First-principles data

According to HSE06, AlInCu2Se4 (I-42m, no. 121) has a volume of 23 Å³/atom.
At the PET-MAD-S 1.6+D3(BJ) (machine-learned potential) level, SiSSe (Cmmm, no. 65) (at 2 GPa) shows a volume of 22 Å³/atom.
At the PBEsol level, Ag2Sb2Se3S3 (Cm) shows a volume of 22 Å³/atom.
At the PBEsol level, Mg2SiO4 (P-3m1, no. 164) (+2.4% uniaxial strain along [11-20]) shows a volume of 11 Å³/atom. When unstrained Mg2SiO4 (Pnma) is measured, the volume is 10.37 Å³/atom (295 K, diffraction).
At the r2SCAN level, Mo2TaTiGe2 (P4mm, no. 99) shows a volume of 16 Å³/atom.
According to r2SCAN+SOC, GeSiC (P3m1, no. 156) has a volume of 14 Å³/atom.
According to PBEsol, Zn2Pb4Se5Te (P-3m1, no. 164) has a volume of 26 Å³/atom.
At the GFN1-xTB (tight binding) level, Ga3InP2As2 (P3m1, no. 156) (at 4 GPa) shows a volume of 22 Å³/atom.
According to N12, NiCoIr2 (C2/m, no. 12) (+1.5% uniaxial strain along [100]) has a volume of 13 Å³/atom.
According to PET-OMat-S (machine-learned potential), HfNbMoN3 (P312) has a volume of 11 Å³/atom.
At the r2SCAN level, Cu2MgBaP2 (P-3m1, no. 164) (+1% biaxial strain in the (11-20) plane) shows a volume of 19 Å³/atom.
According to PBEsol, NiSbO2 (C2221, no. 20) (+2% uniaxial strain along [100]) has a volume of 13 Å³/atom.
According to SCAN+rVV10, ZnCd2Te3 (Imm2, no. 44) has a volume of 32 Å³/atom.
According to r2SCAN+D3(BJ)-ATM, Cd2Cs4Se3S (Cm, no. 8) has a volume of 37 Å³/atom.
According to LDA, PbHgF6 (R-3, no. 148) has a volume of 14 Å³/atom.
According to PET-OMat-S (machine-learned potential), Zn3Pt (P4/mmm, no. 123) has a volume of 15 Å³/atom.